Calculated properties

TiHf₅Ba₆O₁₈ [Cmmm] | DFT-r2SCAN (remark: without LO-TO splitting) | highest zone-center phonon frequency 817 cm⁻¹
Mo₃WBi₁₂Te₂O₃₆ [P1] | DFT-r2SCAN (remark: without LO-TO splitting) | highest zone-center phonon frequency 952 cm⁻¹
SrO2 [Immm] | DFT-r2SCAN (remark: without LO-TO splitting) | highest zone-center phonon frequency 884 cm⁻¹ [experiment: SrO2 (I4/mmm): highest zone-centre phonon = 865 cm⁻¹ (powder, Raman)]
chalcopyrite LiInTe2 [I-42d] | r2SCAN+rVV10 (remark: without LO-TO splitting) | highest zone-center phonon frequency 332 cm⁻¹
LaYTi2O5S2 [P4/nmm] | DFT-r2SCAN (remark: without LO-TO splitting) | highest zone-center phonon frequency 1026 cm⁻¹
Re₂Mo₄Mg₅O₂₄ [P1̄] | DFT-r2SCAN (remark: without LO-TO splitting) | highest zone-center phonon frequency 1047 cm⁻¹
NbSb₃O₇ [P1̄] | DFT-HSE06 (remark: without LO-TO splitting) | highest zone-center phonon frequency 876 cm⁻¹
orthorhombic barium carbonate [Pnma] | DFT-HSE06 (remark: without LO-TO splitting) | highest zone-center phonon frequency 1567 cm⁻¹ [experiment: highest zone-centre phonon = 1520 cm⁻¹ (unpolarised Raman)]